| Compound | Symmetry | System | Method | Volume [Å³/atom] | observed |
|---|---|---|---|---|---|
| HfSi2O6 | C222 | - | GGA-PBE | 17.2 | - |
| Pd | Fm-3m | - | LDA | 14.1 | volume 14.75 Å³/atom (diffraction) |
| SnSc2SrO6 | R32 | - | rigid-ion Morse (force field) | 12.8 | - |
| Ni3TeO6 | R3 | -2% biaxial strain in the (0001) plane | GGA-PBEsol | 10.0 | unstrained Ni3TeO6 (R3): volume 10.37 Å³/atom (292 K, diffraction) |
| CsCl-type nickel monoaluminide | - | under 12 GPa pressure | GGA-PBE | 11.3 | NiAl (Pm-3m) at ambient pressure: volume 11.96 Å³/atom (diffraction) |
| ordered W0.75Mo0.25O3 | R-3 | - | GGA-PBE | 14.0 | - |
| PtVHf2Si4 | Pm | -1% [100] uniaxial strain | PET-MAD-S 1.6 (machine-learned potential) | 15.7 | - |
| Al2IrLi | Fm-3m | - | MACE-MPA-0 (machine-learned potential) | 13.7 | volume 13.54 Å³/atom (diffraction) |
| LaNi2PbSi | I4mm | - | PET-OMat-S (machine-learned potential) | 19.3 | - |
| Mg2AsBr | R3m | at 2 GPa | PET-OMAD-S (machine-learned potential) | 26.4 | - |
| VCr3TaN5 | Cm | +2.4% [010] uniaxial strain | MACE-MPA-0 (machine-learned potential) | 9.0 | - |
| FeCuI4 | Cm | - | rev-vdW-DF2 | 30.0 | - |
| ZrSc2PbO6 | I-42m | - | GGA-PBEsol | 12.4 | - |
| BiAgNF | P3m1 | - | optB88-vdW | 19.5 | - |
| Mo2NbN3 | P-6m2 | (10-10) biaxial strain, ε = -0.5% | PET-OMat-S (machine-learned potential) | 10.3 | - |
| ordered In0.25Ga0.25Al0.5N | P-42m | (100) biaxial strain, ε = +3% | MACE-MPA-0 (machine-learned potential) | 12.3 | - |